DFT results

Heusler NbCo2Al (space group Fm-3m), +0.8% biaxial strain in the (001) plane / WC / density of states N(E) averaged over approximately E$_F$ ± 0.2 eV 0.367 states/eV per atom / mean Fermi velocity ⟨v$_F$⟩ 3.008 10⁵ m/s / spin polarization near E$_F$ 50.32 % / maximum local spin moment 0.946 Bohr magnetons; vs lab value: unstrained NbCo2Al (Fm-3m): ordered moment 0.67 μB (for Co)
RhInO4 (space group P21/c) / HISS (remark: doubtful) / calculated lowest direct band-gap energy E$_{dir}$ 1.255 eV
orthorhombic LaInO$_3$ (space group Pnma), -0.75% uniaxial strain along [100] / r²SCAN / total (electronic + ionic) dielectric constant 24.8; vs lab value: unstrained LaInO3 (orthorhombic perovskite, Pnma): static permittivity 23.7 (single crystal)
PbB$_2$Se$_4$ (space group I422) / PBEsol / total (electronic + ionic) dielectric constant 30.2
NbSe (space group P$\bar{6}$m2), on the lattice of NbS / HSE06 / density of states N(E) averaged over approximately E$_F$ ± 0.2 eV 0.442 states/eV per atom / mean Fermi velocity ⟨v$_F$⟩ 7.026 10⁵ m/s
Ta₂WCN₂ (space group Pm), constrained to the Ta₂NbCN₂ lattice / r²SCAN / λ 0.162 / electron MFP at room temperature 19.45 nm
Ca$_3$Al$_2$O$_6$ (space group I4/mmm) / vdW-DF2 / elastic modulus C$_{13}$ 60.82 GPa / elastic modulus C$_{33}$ 247.2 GPa / elastic modulus C$_{44}$ 71.47 GPa / isotropic Poisson ratio (VRH) 0.295
AlB$_2$P$_3$ (space group P3m1), +0.75% uniaxial strain along [0001] / OFR2 / cell volume per atom 14.5 Å^3/atom
TaAlCu$_4$ (space group F$\bar{4}$3m) / r²SCAN / cell parameter a 6.795 Å / crystal density 9.785 g cm⁻³ / average nearest-neighbour interatomic distance 2.538 Å
Mo2RuNi (space group P4/mmm) / LDA / cell volume per atom 13.3 Å^3/atom
rock-salt PbSe (space group Fm-3m), -3.6% uniaxial strain along [111] / r²SCAN / lowest optical phonon frequency at Γ (imaginary shown as negative) 22.70 1/cm
Mg$_3$Cd$_3$Se$_2$Te$_4$ (space group P3m1), +0.5% biaxial strain in the (0001) plane / PBEsol (remark: doubtful) / ε$_∞$ (isotropic average) 6.789 / static refractive index n(0) averaged over directions 2.606